{"compound": "NbAs", "space_group": "I4_1md", "system": "uniaxial [001] strain of +3.6%", "method": "PBEsol", "volume [Å³ per atom]": 17, "expt.": "unstrained NbAs (I41md): volume = 17.39 Å³/atom (diffraction)"}
{"compound": "Ge5SiP6", "space_group": "Cm", "system": "uniaxial [100] strain of -1.2%", "method": "PBE+D3(BJ)", "volume [Å³ per atom]": 19}
{"compound": "Sr2ZrHfO6", "space_group": "P4mm", "method": "MACE-MPA-0 (machine-learned potential)", "volume [Å³ per atom]": 15}
{"compound": "IrRhNiAl3", "space_group": "P4mm", "method": "PBEsol", "volume [Å³ per atom]": 13}
{"compound": "HfZrTa2Si4", "space_group": "Pm", "method": "PBEsol", "volume [Å³ per atom]": 16}
{"compound": "Sc3Ga2N5", "space_group": "I4/mmm", "method": "MACE-MPA-0 (machine-learned potential)", "volume [Å³ per atom]": 11}
{"compound": "InGaSn2O6", "space_group": "R3", "method": "PBE", "volume [Å³ per atom]": 13}
{"compound": "MgGeO2", "space_group": "P4mm", "system": "external pressure of 1 GPa", "method": "rev-vdW-DF2", "volume [Å³ per atom]": 15}
{"compound": "w-BN", "space_group": "P63mc", "method": "r2SCAN", "volume [Å³ per atom]": 6, "expt.": "BN (F-43m): volume = 5.91 Å³/atom (diffraction)"}
{"compound": "Pb6ZnSe7", "space_group": "R-3m", "method": "GFN1-xTB (tight binding)", "volume [Å³ per atom]": 25}
{"compound": "In5P4Sb", "space_group": "I-4m2", "system": "uniaxial [100] strain of -2%", "method": "PET-MAD-S 1.6+D3(BJ) (machine-learned potential)", "volume [Å³ per atom]": 27}
{"compound": "GaAl2BN4", "space_group": "Pm", "method": "MACE-MPA-0+D3(BJ) (machine-learned potential)", "volume [Å³ per atom]": 9}
{"compound": "ScTaInC", "space_group": "P3m1", "system": "P3m1 order with 33% unlike pairs", "method": "SevenNet-l3i5 (machine-learned potential)", "volume [Å³ per atom]": 17}
{"compound": "TaWCo6", "space_group": "P-6m2", "system": "(11-20) biaxial strain, ε = +1.5%", "method": "PBEsol", "volume [Å³ per atom]": 12}
{"compound": "γ-InSe", "space_group": "R3m", "system": "+1% uniaxial strain along [0001]", "method": "PET-OMat-S+D3(BJ) (machine-learned potential)", "volume [Å³ per atom]": 30}
{"compound": "Sn3C2Ge", "space_group": "P6_3mc", "system": "(0001) biaxial strain, ε = -2.25%", "method": "revTPSS", "volume [Å³ per atom]": 20}
{"compound": "cubic SrZrO3", "system": "structure relaxed from Pmmm at 5 GPa", "method": "PBEsol", "volume [Å³ per atom]": 14, "expt.": "SrZrO3 (Pnma) at ambient pressure: volume = 13.79 Å³/atom (diffraction)"}
{"compound": "HfO2", "space_group": "P-3m1", "method": "PBE+D3(BJ)", "volume [Å³ per atom]": 14, "expt.": "HfO2 (P21/c): volume = 11.53 Å³/atom (diffraction)"}
{"compound": "In4P3As", "space_group": "Cm", "method": "PBE", "volume [Å³ per atom]": 27}
{"compound": "MgZnO2", "space_group": "P3m1", "system": "(0001) biaxial strain, ε = +3%", "method": "PBEsol", "volume [Å³ per atom]": 12}
{"compound": "Mn2PBr", "space_group": "P3m1", "method": "PBEsol", "remark": "not the ground state", "volume [Å³ per atom]": 19}
{"compound": "SnMgO2", "space_group": "P4mm", "method": "LDA", "volume [Å³ per atom]": 16}
{"compound": "In4Ga4SSe7", "space_group": "Pm", "system": "uniaxial [010] strain of -2.4%", "method": "CHGNet 0.3.0+D3(BJ) (machine-learned potential)", "volume [Å³ per atom]": 25}
{"compound": "LuTa3O9", "space_group": "P21/m", "system": "-2.25% biaxial strain in the (100) plane", "method": "PET-OMAD-S (machine-learned potential)", "volume [Å³ per atom]": 12}
{"compound": "Na4Mn4PAs3", "space_group": "Pmm2", "method": "PET-OMat-S (machine-learned potential)", "volume [Å³ per atom]": 18}
{"compound": "Sr2PtO2S2", "space_group": "Imm2", "method": "PBE", "volume [Å³ per atom]": 19}
{"compound": "InGaSe2", "space_group": "P-6m2", "method": "MACE-MPA-0+D3(BJ) (machine-learned potential)", "volume [Å³ per atom]": 27}
{"compound": "MnFe2Co4Ni5", "space_group": "Pmmm", "system": "at 4 GPa", "method": "r2SCAN+rVV10", "volume [Å³ per atom]": 11}
{"compound": "Sn3GeSi2N8", "space_group": "Pm", "system": "(100) biaxial strain, ε = +0.75%", "method": "r2SCAN", "volume [Å³ per atom]": 14}
{"compound": "Ge3SiO8", "space_group": "C2/m", "system": "uniaxial [001] strain of -1.6%", "method": "PBEsol", "volume [Å³ per atom]": 9}
{"compound": "gamma-Li3VO4", "system": "uniaxial [001] strain of -1.5%", "method": "PBEsol", "volume [Å³ per atom]": 11, "expt.": "unstrained Li3VO4 (Pmn21): volume = 10.65 Å³/atom (diffraction)"}
{"compound": "LuZr", "space_group": "Cm", "system": "uniaxial [010] strain of -1.6%", "method": "PBEsol", "volume [Å³ per atom]": 24}